When tetragonal Mg3 N1 O3 Sc1 (P4/nmm) is calculated with DFT-HSE06, the volume is 9.9 Å³/atom.
We ran DFT-r2SCAN on Na2Ca3Al2F14 (I213) and found that its volume is 12.6 Å³/atom. Measurements on Na2Ca3Al2F14 (I213) find a volume of 12.85 Å³/atom (diffraction).
When CaMg3Pd2 (P6/mmm) is calculated with DFT-PBEsol, the volume is 20.4 Å³/atom.
We ran DFT-r2SCAN on monoclinic RbLiHfTe3 (rubidium lithium hafnium telluride) (P2_1/m) and found that its volume is 33.5 Å³/atom.
We ran DFT-r2SCAN on hexagonal SrPt3Si2 (strontium platinum silicide) (P6/mmm) and found that its volume is 17.6 Å³/atom.
We ran r2SCAN+rVV10 on orthorhombic Br1 H1 O1 Zn1 (P2_12_12_1) and found that its volume is 17.9 Å³/atom.
We ran DFT-PBEsol on rhombohedral RbNa2TbCl6 (rubidium sodium terbium chloride) (R3) and found that its volume is 28.4 Å³/atom.
We ran r2SCAN+rVV10 on trigonal Lu3Al5C6 (lutetium aluminum carbide) (P31m) and found that its volume is 12.8 Å³/atom.
When monoclinic Ge1 O6 Te2 (P2_1) is calculated with DFT-r2SCAN, the volume is 14.4 Å³/atom. In experiments on Ge1 O6 Te2 (P21/c), the volume is 14.81 Å³/atom (293 K, diffraction).
We ran DFT-r2SCAN on ThMg2 (P63/mmc) and found that its volume is 26.2 Å³/atom. Measurements on ThMg2 (Fd-3m) find a volume of 26.23 Å³/atom (diffraction).
We ran r2SCAN+rVV10 on orthorhombic KCu2NbS4 (potassium copper niobium sulfide) (Ama2) and found that its volume is 22.8 Å³/atom.
When hexagonal Re2B3 (rhenium boride) (P6_3/mmc) is calculated with DFT-r2SCAN, the volume is 9.7 Å³/atom.